Computed values

HSE06@PBE gives ordered InP$_{0.5}$As$_{0.5}$ [P$\bar{4}$m2, no. 115] a theoretical energy gap of 0.8 eV. GGA-PBEsol gives BaPbV$_2$Se$_6$ [P$\bar{6}$m2, no. 187] (at 6 GPa) a density of states within about 0.2 eV of the Fermi energy of 0.746 states/eV per atom, a spin polarisation of the electronic states near the Fermi level of 66.60 % and a maximum local spin moment of 0.650 μ_B. PET-OMat-S (machine-learned potential) predicts that β-MgPd3 [Pm-3m] has a longitudinal wave speed c$_L$ in a polycrystal of 4.277 km/s, an aggregate shear-wave velocity V$_S$ of 1.823 km/s and a Debye temperature derived from elastic moduli of 245.5 K. PET-OMat-S (machine-learned potential) gives hcp Re a Voigt–Reuss–Hill shear modulus of 141.0 GPa, a VRH Young's modulus of 370.5 GPa, an elastic constant C$_{11}$ of 516.2 GPa, an elastic constant C$_{12}$ of 254.2 GPa, an elastic constant C$_{13}$ of 221.9 GPa and an elastic constant C$_{33}$ of 550.1 GPa. Measurements on Re (P63/mmc) find a shear modulus of 179 GPa (hcp, 298 K), a Young's modulus of 461.1 GPa (single crystal, Hill average of measured single-crystal constants), a C11 of 644.5 GPa (hexagonal, single crystal, 293 K, ultrasonic), a C12 of 270 GPa (single crystal, 298 K, adiabatic), a C13 of 207.8 GPa (hexagonal, single crystal, 298 K) and a C33 of 683.5 GPa (hexagonal, single crystal, 298 K). GFN1-xTB (tight binding) predicts that zinc blende AlP (-4.5% uniaxial strain along [110]) has a cell volume per atom of 21 A^3/atom. GGA-PBEsol predicts that Na$_4$MgAu [I422, no. 97] has a ΔE$_f$ of -0.1 eV/atom. PBE+D3(BJ) gives 1T-SnSe$_2$ [P$\bar{3}$m1, no. 164] a lowest zone-center optical phonon frequency (negative if imaginary) of 123.3 cm⁻¹. GGA-PBEsol gives GdN [Fm$\bar{3}$m, no. 225] (-3% biaxial strain in the (001) plane) a density of states within about 0.2 eV of the Fermi energy of 0.080 states/eV per atom, a spin polarisation of the electronic states near the Fermi level of 53.20 %, a maximum local spin moment of 6.806 μ_B, a strain energy of 34.30 meV atom⁻¹ and a ⟨σ$_∥$⟩ (tension positive) of -13.00 GPa. In experiments on GdN (Fm-3m), the ordered moment is 7 μB (film, 79.4 nm, for Gd, SQUID saturation magnetisation). WC predicts that LiCuPbN$_2$ [P$\bar{4}$m2, no. 115] (at 12 GPa) (remark: doubtful) has a density of states within about 0.2 eV of the Fermi energy of 0.117 states/eV per atom. rVV10 predicts that GeS$_2$ [Ibam, no. 72] (-1.2% biaxial strain in the (001) plane) has an electron effective mass m* of 0.56 m₀. LDA+U gives fluorite-type HgF$_2$ (on the lattice of CdF2) a bulk modulus of 181 GPa. When HgF2 (Fm-3m) is measured, the bulk modulus is 94.4 GPa (powder, high-pressure X-ray diffraction). GGA-PBEsol gives ordered Sn$_{0.25}$Ge$_{0.625}$Si$_{0.125}$ [Pm, no. 6] (+4.5% uniaxial strain along [100], other dimensions held) a strain energy of 16.09 meV atom⁻¹ and a uniaxial tensile stress (negative in compression) of 4.509 GPa. GGA-PBEsol predicts that Mg3P2 [Ia-3] has an electron effective mass m* of 0.32 m₀. r²SCAN gives TlAlPAs [R3m, no. 160] (remark: doubtful: the gap is so narrow that the bands may be inverted) a hole conductivity effective mass (directional harmonic mean) of 0.066 m₀. PBE+D3(BJ) predicts that AlCl3 [C2/m] (+1.5% biaxial strain parallel to (001), zero out-of-plane strain) has a static dielectric constant of 6. GGA-PBE predicts that ordered GeS$_{0.5}$Te$_{0.5}$ [Cm, no. 8] (+1.2% uniaxial strain along [100]) (remark: doubtful) has a hole conductivity effective mass (directional harmonic mean) of 0.281 m₀.